First-principles data

| formula | symmetry | case | theory | remark | result | measured |
|---|---|---|---|---|---|---|
| Li | Im-3m | - | PET-OMat-S (machine-learned potential) | - | volume per atom 20 Å3/atom | volume = 21.61 Å³/atom (293 K, diffraction) |
| CdHg2SeO6 | P-1 | (100) surface, 11.9 Å film | DFT (PBEsol) | - | surface energy γ 0.6 J/m^2 | - |
| TiHfSSe3 | Pm | two-dimensional crystal, 1-layer-thick film | rVV10 | - | cleavage energy 0.4 J/m^2 | - |
| Sc5FeZn4 intermetallic | P4/mmm | (110) slab, 4.6 Å thick film | DFT (r2SCAN) | - | surface energy γ 1.4 J/m^2 | - |
| orthorhombic FeYO3(001) surface | Pnma | 7.7 Å thick film | DFT (r2SCAN) | doubtful | valence band maximum below the vacuum level 4.5 eV | - |
| CdCl2-type CoCl2 | - | two-dimensional crystal, number of layers: 3 | r2SCAN+rVV10 | - | average nearest-neighbour interatomic distance 2.426 angstrom; geometric thickness (center to center of the outermost atoms) 14.14 angstrom; average layer-to-layer distance 5.742 angstrom | - |
| AuHf intermetallic | P4/nmm | (001) slab, 12.5 Å thick film | rMS-RPBEl | - | workfunction 3.9 eV | - |
| orthorhombic NiGe(010) surface | - | 6.9 Å thick film | DFT (LDA) | - | workfunction 4.8 eV | - |